First-principles data

[AFQMC on cohesion (with the RPA's size correction)] CaAl2As2O7 (space group R32): E_coh (AFQMC) = 5.392 eV atom⁻¹, correlation fraction of the cohesive energy (E_coh^corr/E_coh) = 37 %
[AFQMC on the volume (with the RPA's size correction)] AgZn2AlTe4 (space group I-42m): bulk modulus from auxiliary-field quantum Monte Carlo = 53.6 GPa, AFQMC atomic volume = 29.34 Å³ per atom, AFQMC volume correction = -1.0 %
[r2SCAN] ordered Ge0.5Si0.5S2 (space group I-4): formation enthalpy = -0.57 eV atom⁻¹
[r2SCAN] BeAl2SiN4 (space group Pmn21): incompressibility = 218 GPa
[r2SCAN] Heusler Co2MnSn (210) surface: surface energy γ = 1.87 J/m^2
[AFQMC on cohesion (with the RPA's size correction)] Sr2Zn3As2O2 (space group I4/mmm): E_coh (AFQMC) = 3.54 eV atom⁻¹, correlation fraction of the cohesive energy (E_coh^corr/E_coh) = 43.3 %
[HSE06] ThTe2Br2 (space group C2/m): calculated bandgap energy = 0.77 eV
[r2SCAN] ε-Cu3Sn (space group Pmmn), (121) surface: surface energy γ = 1.07 J/m^2
[r2SCAN+U] bixbyite-type iron sesquioxide: calculated Eg (direct) = 2.12 eV [experimental value: Fe2O3 (corundum, R-3c): smallest direct gap = 2.58 eV (photoelectrochemical spectral response)]
[r2SCAN] TiTa2B2 (space group P4/mbm): magnetization M = 0.00 μ_B/atom
[r2SCAN] Ga8BiAs7 (space group F-43m): shear modulus μ = 43.3 GPa, tensile modulus = 107 GPa
[HSE06] TlScS2 (space group P63/mmc): calculated Eg (direct) = 2.68 eV
[HSE06] NaBiO2 (space group C2/c): calculated bandgap energy = 2.00 eV
[r2SCAN] NaCaIrH6 (space group F-43m): density = 4.70 g cm⁻³, decomposition energy ΔEd (compound minus competing phases) = -59 meV/atom, cohesive energy = 3.35 eV atom⁻¹
[PBEsol+DMFT at 600 K with a fixed double counting, paramagnetic] La2Rh6B (space group Fm-3m): DMFT spectral gap in the paramagnetic state = 0.0 eV, mass enhancement m*/m from DFT+DMFT = 1.21, Sommerfeld parameter γ per f.u. in dynamical mean-field theory (DMFT) = 19.8 mJ/(mol K²), instantaneous on-site magnetic moment m_inst (DMFT) = 1.244 μB, DMFT persistent local moment = 0.11 μB
[r2SCAN] BaNb7O9 (space group P4/mmm): average volume per atom = 12.9 Å³ per atom [experimental value: volume = 12.86 Å³/atom (diffraction)]
[r2SCAN+rVV10] Na4P4O12·4H2O (space group P-1), (1-10) surface: surface energy γ = 0.41 J/m^2
[the RPA on formation and cohesion (on r2SCAN's orbitals)] Zr2CuSi2 (space group C2/m) (remark: from hcp Zr): energy of formation from the elements within the RPA = -0.76 eV atom⁻¹
[r2SCAN+rVV10] Cs2Na2B10O17 (space group C2/c): magnetization M = 0.00 μ_B/atom
[r2SCAN] Ba2ScO4 (space group I4/mmm) (remark: the magnetic order is undecided): magnetization M = 0.14 μ_B/atom
[r2SCAN] RbCrV2O7 (space group P2/c): shear modulus μ = 44 GPa, tensile modulus = 109 GPa
[HSE06] Zn4Si2O7(OH)2 (space group Cm): calculated Eg (direct) = 5.27 eV
[r2SCAN] Cr7(PO4)6 (001) surface (space group P-1): IP = 4.52 eV
[diffusion Monte Carlo on cohesion (with LDA's fixed nodes)] BaB4O7 (space group Pnma): E_coh (DMC) = 6.66 eV atom⁻¹